Crystal; Space group; Theory; Result; measured
rhombohedral SrZrB₂O₆; #148; HSE06 hybrid DFT; calculated minimum direct energy gap 6.52 eV; -
IrTeBr; C2/m; r2SCAN+rVV10; magnetization M 0.00 μ_B/atom; -
monoclinic Pb₂MnO₆As; #11; r2SCAN+rVV10; "mass per unit volume 7.29 g/cm^3; formation energy ΔEcp relative to the most competing phases 31 meV per atom; cohesive energy Ec 4.59 eV atom⁻¹"; -
triclinic HAsO₃ (arsenenic acid); #2; r2SCAN+rVV10; "mass per unit volume 4.46 g/cm^3; cohesive energy Ec 3.99 eV atom⁻¹"; -
PdTa2S6; C2/m; HSE06 hybrid DFT; calculated VBM–CBM gap 0.37 eV; PdTa2S6 (C2/m): band gap = 0.82 eV (nanostructure, 3 layers)
InVF3; Pm-3m; r2SCAN+U; "mass per unit volume 5.04 g/cm^3; formation energy ΔEcp relative to the most competing phases 61 meV per atom"; -
monoclinic MnTl₂O₄; #12; r2SCAN+rVV10; "mass per unit volume 7.68 g/cm^3; formation energy ΔEcp relative to the most competing phases 87 meV per atom; cohesive energy Ec 4.07 eV atom⁻¹; N(EF) 0.30 per eV per atom"; -
rhombohedral CdBiTlTe₃; #160; r2SCAN+rVV10; magnetization M 0.00 μ_B/atom; -
monoclinic Mn₂NaF₆; #5; r2SCAN+U; "highest magnetic moment on any atom 4.15 μ_B; saturation magnetization 0.00 T; energy of the lowest non-ferromagnetic order relative to the ferromagnetic state -1 meV per magnetic atom"; -
trigonal Ca₂BaBr₆; #162; r2SCAN meta-GGA; ε_elec from r2SCAN 2.93; -
tetragonal ScGdSi; #139; DFT (PBE); "highest magnetic moment on any atom 7.20 μ_B; saturation magnetization 1.32 T; Fermi-level spin polarization magnitude 27 %; energy of the lowest non-ferromagnetic order relative to the ferromagnetic state 23 meV per magnetic atom"; -
cubic IrNbSb; #216; DFT (PBE); ΔHf -0.31 eV atom⁻¹; -
Hf2Zr3CSb3; P63/mcm; r2SCAN meta-GGA; magnetization M 0.00 μ_B/atom; -
CaCo4O5; P21; r2SCAN+U; volume 12.8 Å3/atom; -
rhombohedral Nb₄YN₃; #166; r2SCAN meta-GGA; B0 235 GPa; -
trigonal Mg₃LaP₃; #162; HSE06 hybrid DFT; calculated VBM–CBM gap 1.60 eV; -
monoclinic AgSO₄ (silver(II) sulphate); #15; HSE06 hybrid DFT; ΔHf -0.93 eV atom⁻¹; -
rhombohedral ordered CsSn₀.₅Ge₀.₅Br₃; #160; r2SCAN+rVV10; volume 36.2 Å3/atom; -
hexagonal cesium trichlorocuprate(II); #178; r2SCAN+rVV10; calculated minimum direct energy gap 0.98 eV; CsCuCl3 (hexagonal, P6122): optical gap = 2.2 eV (film, 298 K, direct, UV-Vis Tauc plot)
perovskite-type Rh₃GdB; -; DFT (PBE); "highest magnetic moment on any atom 6.95 μ_B; saturation magnetization 0.00 T; Fermi-level spin polarization magnitude 0.0 %; energy of the lowest non-ferromagnetic order relative to the ferromagnetic state -1 meV per magnetic atom"; saturation moment per atom = 1.384 μB (cubic perovskite, powder, in a saturating field, SQUID magnetometry)
rhombohedral ScFeSrO₄; #160; r2SCAN+U; "mass per unit volume 4.24 g/cm^3; formation energy ΔEcp relative to the most competing phases 169 meV per atom"; -
rhombohedral InMg₃Sm₂; #166; r2SCAN meta-GGA; "mass per unit volume 5.23 g/cm^3; formation energy ΔEcp relative to the most competing phases 31 meV per atom; N(EF) 0.72 per eV per atom"; -
tetragonal Pd₄BaGe₄; #127; r2SCAN meta-GGA; calculated VBM–CBM gap 0.00 eV; -
tetragonal SrF₂ (strontium difluoride); #136; r2SCAN meta-GGA; "mass per unit volume 3.58 g/cm^3; formation energy ΔEcp relative to the most competing phases 135 meV per atom; cohesive energy Ec 5.29 eV atom⁻¹"; SrF2 (Fm-3m): density = 4.2 g/cm³, cohesive energy = 1534 kJ/mol, or 5.3 eV per atom (atomization energy of the solid, per formula unit)